When hexagonal ordered PdSe₀.₅Te₀.₅ in P6̄m2 ((0001) plane strained biaxially by +2%) is calculated with PBE, the lattice constant a is 4.143 Å, the c is 5.614 Å, the theoretical density is 8.347 g/cm3, the average nearest-neighbor distance ⟨d_NN⟩ is 2.769 Å, the smallest first-neighbour distance of palladium is 2.765 Å and the d_max from Pd to its first coordination shell is 2.840 Å. When Ge4SSeTe2 in C2/m is calculated with LDA, the lattice constant a is 13.13 Å, the b-axis length is 3.986 Å, the c is 6.904 Å, the theoretical density is 6.132 g/cm3, the average nearest-neighbor distance ⟨d_NN⟩ is 2.755 Å and the β (conventional cell) is 100.1 deg. When a sheet of Mo2S3Se is calculated with PBEsol, the lattice constant a is 3.170 Å, the b-axis length is 5.484 Å, the average nearest-neighbor distance ⟨d_NN⟩ is 2.408 Å and the vertical height h between the lowest and highest atoms is 3.269 Å. When CsCl-type ruthenium aluminide ((111) plane strained biaxially by +1.5%) is calculated with PBEsol, the lattice constant a is 2.997 Å, the theoretical density is 7.902 g/cm3, the average nearest-neighbor distance ⟨d_NN⟩ is 2.554 Å, the smallest first-neighbour distance of aluminum is 2.554 Å, the d_max from Al to its first coordination shell is 2.609 Å and the strain perpendicular to the (111) plane is -0.889 %. In the lab, unstrained RuAl (Pm-3m) shows a = 2.992 Å (quoted from Fleischer et al.). In the lab, unstrained RuAl (CsCl type (B2), Pm-3m) shows a density of 7.87 g/cm³ (theoretical density). When MnFe2Pt in Pmm2 (-1.5% uniaxial strain along [010]) is calculated with PBE, the lattice constant a is 3.167 Å, the b-axis length is 4.103 Å, the c is 8.250 Å, the theoretical density is 11.21 g/cm3, the average nearest-neighbor distance ⟨d_NN⟩ is 2.568 Å and the smallest first-neighbour distance of iron is 2.524 Å. When cubic Cu1 Mn6 Zn16 Zr6 in Fm3̄m is calculated with PBE, the lattice constant a is 12.28 Å. We ran PBEsol on Ni2AsBi in P-6m2 and found that its lattice constant a is 3.813 Å, its c is 5.204 Å, its theoretical density is 10.17 g/cm3, its average nearest-neighbor distance ⟨d_NN⟩ is 2.466 Å, its smallest first-neighbour distance of arsenic is 2.501 Å and its d_max from As to its first coordination shell is 2.501 Å. When Ir2GeSi in Pmn21 (-1% uniaxial strain along [100]) is calculated with PBEsol, the lattice constant a is 3.327 Å, the b-axis length is 5.596 Å, the c is 6.304 Å, the theoretical density is 13.73 g/cm3, the average nearest-neighbor distance ⟨d_NN⟩ is 2.451 Å and the smallest first-neighbour distance of germanium is 2.474 Å. When monoclinic ordered Al₂S₁.₅Se₁.₅ in P2/m (under uniaxial strain of +1.5% in the [100] direction) is calculated with PBE+D3(BJ), the lattice constant a is 6.251 Å, the b-axis length is 3.542 Å, the c is 8.989 Å, the theoretical density is 3.680 g/cm3, the average nearest-neighbor distance ⟨d_NN⟩ is 2.405 Å and the smallest first-neighbour distance of selenium is 2.436 Å. When cubic perovskite lead metastannate (at 7.5 GPa) is calculated with r²SCAN, the lattice constant a is 4.022 Å, the theoretical density is 9.545 g/cm3, the average nearest-neighbor distance ⟨d_NN⟩ is 2.177 Å, the smallest first-neighbour distance of tin is 2.011 Å, the d_max from Sn to its first coordination shell is 2.011 Å and the relative volume variation is -3.916 %. Experimentally, PbSnO3 (phase not stated) at ambient pressure has a density of 8.1 g/cm³. When orthorhombic ordered Cd₀.₅Zn₀.₅Te in Pmn2₁ ((001) plane strained biaxially by -1%) is calculated with r²SCAN, the lattice constant a is 4.411 Å, the b-axis length is 7.719 Å, the c is 7.366 Å, the theoretical density is 5.734 g/cm3, the average nearest-neighbor distance ⟨d_NN⟩ is 2.682 Å and the smallest first-neighbour distance of zinc is 2.630 Å. When β-brass (CuZn) in Pm-3m (at 10 GPa) is calculated with PBE, the lattice constant a is 2.890 Å, the theoretical density is 8.866 g/cm3, the average nearest-neighbor distance ⟨d_NN⟩ is 2.503 Å, the smallest first-neighbour distance of zinc is 2.503 Å, the d_max from Zn to its first coordination shell is 2.503 Å and the relative volume variation is -6.813 %. In experiments on CuZn (zhanghengite, Pm-3m) at ambient pressure, the density is 8.32 g/cm³ (calculated from X-ray cell). In experiments on CuZn (β-brass, CsCl type, Pm-3m) at ambient pressure, a = 2.94 Å (298 K). We ran PBE on CuPt-ordered GaP₀.₅As₀.₅ in R3m (under uniaxial strain of +2.4% in the [0001] direction) and found that its lattice constant a is 3.962 Å, its c is 19.96 Å, its theoretical density is 4.505 g/cm3, its average nearest-neighbor distance ⟨d_NN⟩ is 2.431 Å, its smallest first-neighbour distance of gallium is 2.420 Å and its d_max from Ga to its first coordination shell is 2.525 Å. We ran PBE+D3(BJ) on monoclinic Cl2 Mo1 P2 Re1 in Cm and found that its lattice constant a is 12.50 Å, its b-axis length is 3.151 Å, its c is 5.402 Å, its theoretical density is 6.571 g/cm3, its average nearest-neighbor distance ⟨d_NN⟩ is 2.403 Å and its β (conventional cell) is 99.66 deg. We ran PBE on monoclinic Cr1 Mo2 N4 Nb1 in P2/m ((100) plane strained biaxially by -1.5%) and found that its lattice constant a is 4.984 Å, its b-axis length is 2.822 Å, its c is 5.503 Å, its theoretical density is 8.429 g/cm3, its average nearest-neighbor distance ⟨d_NN⟩ is 2.114 Å and its smallest first-neighbour distance of chromium is 2.081 Å. When Ge4SSe2Te in Pm (-2% uniaxial strain along [010]) is calculated with rev-vdW-DF2, the lattice constant a is 4.538 Å, the b-axis length is 3.844 Å, the c is 11.09 Å, the theoretical density is 5.218 g/cm3, the average nearest-neighbor distance ⟨d_NN⟩ is 2.554 Å and the smallest first-neighbour distance of selenium is 2.581 Å. When monoclinic Mo1 S8 Ti1 Zr2 in P2/m is calculated with rev-vdW-DF2, the lattice constant a is 6.019 Å, the b-axis length is 3.465 Å, the c is 11.50 Å, the theoretical density is 4.035 g/cm3, the average nearest-neighbor distance ⟨d_NN⟩ is 2.463 Å and the β (conventional cell) is 90.17 deg. We ran PBE+D3(BJ) on monoclinic ordered Hf₀.₅Zr₀.₅Cl₄ in P2 and found that its lattice constant a is 6.209 Å, its b-axis length is 7.430 Å, its c is 6.344 Å, its theoretical density is 3.312 g/cm3, its average nearest-neighbor distance ⟨d_NN⟩ is 2.389 Å and its β (conventional cell) is 108.6 deg. When tetragonal Ca1 Cd1 S8 Zn6 in P4̄2m is calculated with r²SCAN, the lattice constant a is 5.560 Å, the c is 11.13 Å, the theoretical density is 3.866 g/cm3 and the average nearest-neighbor distance ⟨d_NN⟩ is 2.386 Å. We ran PBEsol on monoclinic ordered Hf₀.₅Zr₀.₅O₂ in P2₁ ((010) plane strained biaxially by +3.6%) and found that its lattice constant a is 5.287 Å, its b-axis length is 5.032 Å, its c is 5.459 Å, its theoretical density is 7.740 g/cm3, its average nearest-neighbor distance ⟨d_NN⟩ is 2.072 Å and its smallest first-neighbour distance of oxygen is 2.032 Å. We ran PBE on tetragonal Fe2 In1 Lu2 in P4/mbm and found that its lattice constant a is 7.021 Å and its c is 3.995 Å. When monoclinic Al1 As2 B4 N3 in Cm (at 2 GPa) is calculated with r2SCAN+D3(BJ), the lattice constant a is 7.958 Å, the b-axis length is 6.630 Å, the c is 5.007 Å, the theoretical density is 3.465 g/cm3, the average nearest-neighbor distance ⟨d_NN⟩ is 1.585 Å and the smallest first-neighbour distance of boron is 1.411 Å. We ran r²SCAN on MnPt5Ni6 in P4/mmm (-1% biaxial strain in the (001) plane) and found that its lattice constant a is 2.690 Å, its c is 21.44 Å, its theoretical density is 14.80 g/cm3, its average nearest-neighbor distance ⟨d_NN⟩ is 2.598 Å, its smallest first-neighbour distance of platinum is 2.611 Å and its d_max from Pt to its first coordination shell is 2.690 Å. We ran PBEsol on trigonal ordered Si₁.₅Ge₀.₅C in P3m1 (at 20 GPa) and found that its lattice constant a is 2.937 Å, its c is 18.60 Å, its theoretical density is 4.326 g/cm3, its average nearest-neighbor distance ⟨d_NN⟩ is 1.965 Å, its smallest first-neighbour distance of germanium is 2.351 Å and its d_max from Ge to its first coordination shell is 2.937 Å. When monoclinic ordered Sn₀.₅GeSi₁.₅N₄ in Pm is calculated with r²SCAN, the lattice constant a is 7.869 Å, the b-axis length is 3.046 Å, the c is 7.974 Å, the theoretical density is 4.561 g/cm3, the average nearest-neighbor distance ⟨d_NN⟩ is 1.772 Å and the β (conventional cell) is 118.7 deg. We ran PBEsol on orthorhombic As3 In7 N1 P3 in Imm2 ((001) plane strained biaxially by +0.75%) and found that its lattice constant a is 4.175 Å, its b-axis length is 4.178 Å, its c is 40.07 Å, its theoretical density is 5.395 g/cm3, its average nearest-neighbor distance ⟨d_NN⟩ is 2.511 Å and its smallest first-neighbour distance of arsenic is 2.602 Å. When rhombohedral Ge1 Mo2 Pb1 Te6 in R3 is calculated with rev-vdW-DF2, the lattice constant a is 7.244 Å, the c is 19.69 Å, the theoretical density is 6.886 g/cm3, the average nearest-neighbor distance ⟨d_NN⟩ is 2.774 Å, the smallest first-neighbour distance of lead is 3.122 Å and the d_max from Pb to its first coordination shell is 3.700 Å. We ran PBEsol on rhombohedral ordered Ga₀.₇₅Al₀.₂₅P₀.₂₅As₀.₇₅ in R3m ((0001) plane strained biaxially by +2%) and found that its lattice constant a is 4.046 Å, its c is 38.52 Å, its theoretical density is 4.487 g/cm3, its average nearest-neighbor distance ⟨d_NN⟩ is 2.431 Å, its smallest first-neighbour distance of gallium is 2.359 Å and its d_max from Ga to its first coordination shell is 2.472 Å. When orthorhombic Fe1 V1 Zr1 in Amm2 is calculated with PBE, the lattice constant a is 8.144 Å, the b-axis length is 5.132 Å and the c is 8.793 Å. When tetragonal Br1 Cu1 Mg1 P1 in P4/mmm is calculated with PBE, the lattice constant a is 3.814 Å, the c is 5.190 Å, the theoretical density is 4.372 g/cm3 and the average nearest-neighbor distance ⟨d_NN⟩ is 2.595 Å. When orthorhombic lead scandium niobate in Pmm2 is calculated with LDA, the lattice constant a is 3.973 Å, the b-axis length is 7.996 Å, the c is 4.158 Å, the theoretical density is 8.149 g/cm3 and the average nearest-neighbor distance ⟨d_NN⟩ is 2.026 Å. We ran PBEsol on CrNb3S6 in P6322 (spins alternating (0001) planes) and found that its lattice constant a is 5.701 Å, its c is 11.89 Å, its theoretical density is 5.190 g/cm3 and its average nearest-neighbor distance ⟨d_NN⟩ is 2.390 Å. When CrNb3S6 (sqrt3 x sqrt3 Cr-intercalated 2H-NbS2, P6322) is measured, a = 5.74, c = 12.108 Å (293 K, single crystal X-ray diffraction).